First-principles data

Formula & Space group & expt. & Method & Result \\
\hline
CdZnInOF₅ & P2₁/c & - & G₀W₀@r2SCAN & onset of fast impact ionization (II) by conduction electrons in one-shot GW 13.9 eV; computed G0W0 quasiparticle gap used in the ionisation rate calculation 4.28 eV; hole energy at the onset of rapid impact ionization from G₀W₀ 12.2 eV; G0W0 quasiparticle lifetime of electrons 15 eV above the conduction band minimum 6.11 fs \\
SrGa$_{2}$P$_{2}$ & #194 & - & G₀W₀@r2SCAN & onset of fast impact ionization (II) by conduction electrons in one-shot GW 4.6 eV; computed G0W0 quasiparticle gap used in the ionisation rate calculation 0.86 eV; hole energy at the onset of rapid impact ionization from G₀W₀ 5.5 eV; G0W0 quasiparticle lifetime of electrons 15 eV above the conduction band minimum 0.42 fs \\
Ba$_{3}$Sn$_{2}$O$_{5}$S$_{2}$ & #139 & - & G₀W₀@r2SCAN & onset of fast impact ionization (II) by conduction electrons in one-shot GW 11.0 eV; computed G0W0 quasiparticle gap used in the ionisation rate calculation 2.11 eV; hole energy at the onset of rapid impact ionization from G₀W₀ 5.6 eV; G0W0 quasiparticle lifetime of electrons 15 eV above the conduction band minimum 1.63 fs \\
Ba3Si4H2 & C2/c & - & G₀W₀@r2SCAN & onset of fast impact ionization (II) by conduction electrons in one-shot GW 3.9 eV; hole energy at the onset of rapid impact ionization from G₀W₀ 3.9 eV; G0W0 quasiparticle lifetime of electrons 15 eV above the conduction band minimum 0.37 fs; computed G0W0 quasiparticle gap used in the ionisation rate calculation 1.51 eV \\
Ba$_{2}$SnO$_{2}$S$_{2}$ & #139 & - & G₀W₀@r2SCAN & onset of fast impact ionization (II) by conduction electrons in one-shot GW 10.5 eV; computed G0W0 quasiparticle gap used in the ionisation rate calculation 2.34 eV; hole energy at the onset of rapid impact ionization from G₀W₀ 5.5 eV; G0W0 quasiparticle lifetime of electrons 15 eV above the conduction band minimum 1.15 fs \\
TlTa$_{3}$O$_{8}$F$_{2}$ & #65 & - & G₀W₀@r2SCAN & onset of fast impact ionization (II) by conduction electrons in one-shot GW 10.6 eV; computed G0W0 quasiparticle gap used in the ionisation rate calculation 1.88 eV; G0W0 quasiparticle lifetime of electrons 15 eV above the conduction band minimum 1.82 fs \\
HfTa$_{2}$TeO$_{10}$ & #119 & - & G₀W₀@r2SCAN & onset of fast impact ionization (II) by conduction electrons in one-shot GW 10.0 eV; computed G0W0 quasiparticle gap used in the ionisation rate calculation 2.40 eV; hole energy at the onset of rapid impact ionization from G₀W₀ 6.6 eV; G0W0 quasiparticle lifetime of electrons 15 eV above the conduction band minimum 2.51 fs \\
molybdenum ditelluride & #194 & band gap = 0.86 eV (2H, 300 K, near-infrared transmission in diamond anvil cell) & G₀W₀@r2SCAN & onset of fast impact ionization (II) by conduction electrons in one-shot GW 2.9 eV; computed G0W0 quasiparticle gap used in the ionisation rate calculation 0.95 eV; hole energy at the onset of rapid impact ionization from G₀W₀ 2.8 eV; G0W0 quasiparticle lifetime of electrons 15 eV above the conduction band minimum 0.53 fs \\
Na2TiSe3 & C2/m & - & G₀W₀@r2SCAN & onset of fast impact ionization (II) by conduction electrons in one-shot GW 4.4 eV; hole energy at the onset of rapid impact ionization from G₀W₀ 2.9 eV; G0W0 quasiparticle lifetime of electrons 15 eV above the conduction band minimum 0.50 fs \\
Ra$_{2}$PbTiO$_{6}$ & #99 & - & G₀W₀@r2SCAN & onset of fast impact ionization (II) by conduction electrons in one-shot GW 10.1 eV; computed G0W0 quasiparticle gap used in the ionisation rate calculation 2.26 eV; G0W0 quasiparticle lifetime of electrons 15 eV above the conduction band minimum 1.87 fs \\
Sr2Ac3N3H4 & I4/mmm & - & G₀W₀@r2SCAN & onset of fast impact ionization (II) by conduction electrons in one-shot GW 4.4 eV; computed G0W0 quasiparticle gap used in the ionisation rate calculation 0.96 eV; hole energy at the onset of rapid impact ionization from G₀W₀ 10.8 eV; G0W0 quasiparticle lifetime of electrons 15 eV above the conduction band minimum 0.54 fs \\
Li$_{2}$ZnGa$_{2}$O$_{5}$ & #8 & - & G₀W₀@r2SCAN & onset of fast impact ionization (II) by conduction electrons in one-shot GW 12.6 eV; hole energy at the onset of rapid impact ionization from G₀W₀ 12.2 eV; G0W0 quasiparticle lifetime of electrons 15 eV above the conduction band minimum 4.18 fs; computed G0W0 quasiparticle gap used in the ionisation rate calculation 3.75 eV \\
Li$_{2}$GeSiO$_{2}$N$_{2}$ & #31 & - & G₀W₀@r2SCAN & onset of fast impact ionization (II) by conduction electrons in one-shot GW 11.9 eV; computed G0W0 quasiparticle gap used in the ionisation rate calculation 3.86 eV; hole energy at the onset of rapid impact ionization from G₀W₀ 14.7 eV; G0W0 quasiparticle lifetime of electrons 15 eV above the conduction band minimum 2.99 fs \\
PZT 50/50 & #99 & - & G₀W₀@r2SCAN & onset of fast impact ionization (II) by conduction electrons in one-shot GW 7.6 eV; computed G0W0 quasiparticle gap used in the ionisation rate calculation 3.77 eV; hole energy at the onset of rapid impact ionization from G₀W₀ 6.3 eV; G0W0 quasiparticle lifetime of electrons 15 eV above the conduction band minimum 0.74 fs \\
hafnium carbodiimide & #224 & - & G₀W₀@r2SCAN & onset of fast impact ionization (II) by conduction electrons in one-shot GW 9.4 eV; hole energy at the onset of rapid impact ionization from G₀W₀ 16.4 eV; G0W0 quasiparticle lifetime of electrons 15 eV above the conduction band minimum 1.75 fs; computed G0W0 quasiparticle gap used in the ionisation rate calculation 5.43 eV \\
In$_{2}$ZrSe$_{3}$ & #11 & - & G₀W₀@r2SCAN & onset of fast impact ionization (II) by conduction electrons in one-shot GW 3.5 eV; computed G0W0 quasiparticle gap used in the ionisation rate calculation 0.56 eV; hole energy at the onset of rapid impact ionization from G₀W₀ 3.7 eV; G0W0 quasiparticle lifetime of electrons 15 eV above the conduction band minimum 0.43 fs \\